Calculated properties

Crystal  Space group  System  experimental value  Theory  Remark  Result
BiSb₃Se₂Te₄  No. 6  -  -  PET-OMat-S+D3(BJ) (machine-learned potential)  -  Hill-averaged shear modulus GH 17.80 GPa; Hill-averaged Young's modulus 43.00 GPa; VRH Poisson's ratio 0.208
Au₂P₃  No. 12  substitutional arsenic impurity at the phosphorus site (3-fold site), 1 out of 18  -  r2SCAN meta-GGA  -  computed E_gap (HOMO-LUMO) 0.000 eV
MoSeTe  No. 160  atomically thin sheet, 1-layer-thick film  -  optB88-vdW  doubtful  electron affinity 3.63 eV
α-PbO2-type O₂Sn  -  substitutional gallium impurity at the tin site, 1 out of 8  O2Sn (Pbcn): band gap = 3.74 eV (film, optical transmission)  HSE06 hybrid DFT  -  computed largest gap near EF 1.452 eV; computed E_gap (HOMO-LUMO) 1.191 eV; total spin moment ms of the cell 1 μB; highest spin moment of any atom 0.452 μB
KS₂Y  No. 166  (11-20)-oriented surface, 4.0 Å thick film  -  AM05  -  γ_surf 0.53 J/m2
A15 Nb3Al  Pm-3n  Sn substituting for Al, 1 in 8  -  r2SCAN meta-GGA  -  a-axis lattice constant 5.195 Å; doped-site bond distance d_avg, averaged over the 12 nearest neighbours 2.964 Å; relative change in mean atomic volume 0.913 %
CaSb₂  No. 11  neutral antimony-site vacancy (8-fold site), Sb-rich environment, 24 atoms per supercell  -  PW91  doubtful: it includes the strain energy of another functional's geometry  formation energy 0.67 eV
CoNiSi₂  -  (110) thin film, ~9 Å thick ({110} of the parent tetragonal lattice), outermost Co replaced by Fe  -  GGA-PBE  -  mean NN distance 2.326 Å; thickness d from the bottommost to the topmost atom 6.718 Å; substituent–host nearest-neighbor distance in the film 2.291 Å
BaSrZr2O6  I-42m  -  -  r2SCAN+rVV10  doubtful: it includes the strain energy of another functional's geometry  heat of formation -3.68 eV/atom
AgAl  Pm  Zn substituting for Al (site 2 of 4), 1 in 16  -  r2SCAN meta-GGA  -  mean density of states in a window of roughly ±0.4 eV centred on EF 0.281 states/eV per atom
HgPbS₂  No. 160  (11-20)-oriented surface, 4.1 Å thick film  -  MACE-MPA-0 (machine-learned potential)  -  γ_surf 0.12 J/m2
Cd₆S₃Se₅Zn₂  No. 8  -  -  DFT-LDA  -  electron effective mass m* 0.09 m0
NV₂  No. 141  (110)-oriented surface, 5.6 Å thick film  -  PET-MAD-S 1.6 (machine-learned potential)  -  γ_surf 3.11 J/m2
CrB-type BTa  -  (001)-oriented surface, 9.4 Å thick film  -  PET-MAD-S 1.6 (machine-learned potential)  -  γ_surf 3.68 J/m2
ordered W₀.₅Mo₀.₅Se₂  No. 51  atomically thin sheet, 2-layer stack  -  PBE+D3(BJ)  -  mh* (harmonic average over directions) 1.280 m0
anti-Ruddlesden-Popper Ca₄OSb₂  -  -  -  PBE0@PBE  -  computed VBM–CBM gap 2.38 eV